c-Zr3N4 [I-43d], +2% biaxial strain in the (001) plane, other dimensions held by DFT (r2SCAN) → lowest zone-center optical phonon frequency (negative if imaginary) 110.5 cm^-1
CaFe<sub>2</sub>Si<sub>2</sub>N [I4/mmm, #139] by MS-PBEl → atomic volume 14.1 A^3/atom
Y<sub>2</sub>Rh<sub>4</sub>Al<sub>3</sub>Ga [Amm2, #38] by DFT (LDA) → calculated energy band gap 0.00 eV
CsKAg<sub>2</sub>Te<sub>2</sub> [P-3m1, #164] by DFT (r2SCAN) → electron effective mass m* 0.11 m_e
KNaCaSn [F-43m, #216] by PET-MAD-S 1.6 (machine-learned potential) → polycrystalline longitudinal sound velocity 3.737 km/s, transverse elastic wave velocity in the polycrystal 2.182 km/s, θ<sub>D</sub> from the mean sound velocity 231.1 K
BaAu<sub>2</sub>InS<sub>4</sub> [I222, #23] by hybrid DFT (HSE06) → formation enthalpy -0.81 eV/atom
HfNbZn<sub>6</sub> [P4/mmm, #123] by TPSS → calculated energy band gap 0.00 eV
In2SnS [I-42d] by BEEF-vdW → formation enthalpy -0.22 eV/atom
PtNiCuAl<sub>3</sub> [Amm2, #38] by MACE-MPA-0 (machine-learned potential) → lowest zone-center optical phonon frequency (negative if imaginary) 92.32 cm^-1
ordered Sb2S0.5Se0.5Te2 [Pm, No. 6] by rVV10 → formation enthalpy -0.16 eV/atom
Mo<sub>4</sub>Si<sub>2</sub>CN [P-3m1, #164] by hybrid DFT (HSE06) → density of states within about 0.2 eV of the Fermi energy 0.667 states/eV per atom
ZnTe (zinc telluride) [P6<sub>4</sub>22, #181], -2.4% equibiaxial strain in (11-20) by hybrid DFT (HSE06) → atomic volume 25.4 A^3/atom [measured: unstrained ZnTe (F-43m): volume 28.22 Å³/atom (diffraction)]
H<sub>2</sub>SeCl [P1, #1], at 4 GPa by r²SCAN+D3(BJ) → atomic volume 15.2 A^3/atom
PtPd<sub>2</sub> [Cmcm, #63], at the lattice parameters of PtNi<sub>2</sub> by EAM (force field) (remark: without LO-TO splitting) → ω<sub>max</sub>(Γ) 309 cm^-1
MnNi<sub>2</sub> [Fd-3m, #227] by hybrid DFT (HSE06) (remark: not the ground state) → atomic volume 12.5 A^3/atom
RbLiTeI6 [P312] by hybrid DFT (HSE06) → formation enthalpy -0.80 eV/atom